Calculated properties

formula & symmetry & system & functional & remark & WF [eV] & measured \\
\hline
PtPd2Cu & Cmcm & (010) surface, 7.7 Å film & r2SCAN & - & 5.15 & - \\
(101)-oriented CuIn4Ni surface & P4/mmm & 7.1 Å thick film & r2SCAN & - & 4.21 & - \\
(001)-oriented NbSbTi surface & P4/nmm & 17.6 Å thick film & optB86b-vdW & - & 4.04 & - \\
(100)-oriented P2RhRuSr surface & I-4m2 & 5.9 Å thick film & r2SCAN & - & 4.09 & - \\
(110)-oriented C3Hf4N surface & P4/mmm & 11.4 Å thick film & HSE06 & - & 3.35 & - \\
Bi & P63/mmc & (11-20) surface, 10.7 Å film & PBEsol & - & 4.00 & Bi (rhombohedral, R-3m): work function = 4.2 eV \\
ZnInSn & F-43m & (110) surface, 18.6 Å film & PBEsol & - & 4.16 & - \\
RuCuZn2 & R-3m & (10-10) surface, 7.7 Å film & HSEsol & - & 4.45 & - \\
Pd3AuSb8 & R-3 & (0001) surface, 7.5 Å film & HSE06 & - & 4.76 & - \\
Rh3Cu & I4/mmm & (100) surface, 9.3 Å film & r2SCAN & - & 5.03 & - \\
(110)-oriented FeHfMgSc surface & P4mm & 8.6 Å thick film & HSE06 & - & 3.81 & - \\
(0001)-oriented Au surface & Fm-3m & 9.8 Å thick film & r2SCAN & - & 5.13 & Au (Fm-3m): work function = 5.1 eV (approximate) \\
(100)-oriented IrLaRhSb2 surface & P4/nmm & 4.6 Å thick film & r2SCAN & - & 3.70 & - \\
(010)-oriented pyrite PdSe2 surface & - & 9.0 Å thick film & HSE06 & - & 4.91 & PdSe2 (puckered pentagonal layered, Pbca): work function = 4.88 eV (film, 20 layers, Kelvin probe force microscopy) \\
Sc4RhInGa2 & R-3m & (11-20) surface, 11.8 Å film & PBEsol & - & 3.89 & - \\
(110)-oriented Al4RuSc5 surface & P4/mmm & 7.0 Å thick film & LDA & - & 3.73 & - \\
(001)-oriented AlZr4 surface & I4/m & 8.5 Å thick film & TM & - & 3.77 & - \\
(11-20)-oriented InSc2Se surface & P63/mmc & 9.1 Å thick film & PBEsol & - & 3.13 & - \\
(001)-oriented MoPtTi3 surface & Cmcm & 6.6 Å thick film & r²SCAN+SOC & - & 4.47 & - \\
(100)-oriented Co5Nb surface & Cmmm & 3.6 Å thick film & PBEsol & - & 4.42 & - \\
(110)-oriented Br4F2Rb2Ta surface & C2/m & 11.9 Å thick film & r2SCAN & - & 3.66 & - \\
Au2InNi & - & (100) slab, thickness ≈ 8 Å, indexed as {110} in the underlying tetragonal cell, Al substituted for the outermost In & HSE06 & doubtful & 4.72 & - \\
(001)-oriented Fe3Ni2Pt4 surface & C2/m & 7.6 Å thick film & PBEsol & - & 4.41 & - \\
BaMg2Sn2 & P4/nmm & (100) surface, 7.3 Å film & r2SCAN & - & 3.55 & - \\
(110)-oriented Ga2Pd6Sc surface & C2/m & 7.7 Å thick film & TM & - & 4.61 & - \\
Heusler ScCu2Ga & Fm-3m & (110) surface, 4.3 Å film & r²SCAN+SOC & - & 3.72 & - \\
InSb2Se & - & 2D form & PBEsol & doubtful & 5.31 & - \\
Sc6IrSb2 & P-62m & (10-10) surface, 13.2 Å film & rMS-RPBEl & - & 3.04 & - \\
AlW2 & - & (11-20) slab, approximately 13 Å thick, {110} in cubic notation & WC & - & 5.04 & - \\
InPd & - & (001) slab, thickness of about 10 Å, with substitution of the outermost In by Al & PBEsol & - & 4.52 & - \\
(110)-oriented NbRu5Ti4 surface & P4/mmm & 4.3 Å thick film & BLYP & - & 3.68 & - \\
(110)-oriented HfMoNiTi surface & P4mm & 9.0 Å thick film & optPBE-vdW & - & 4.35 & - \\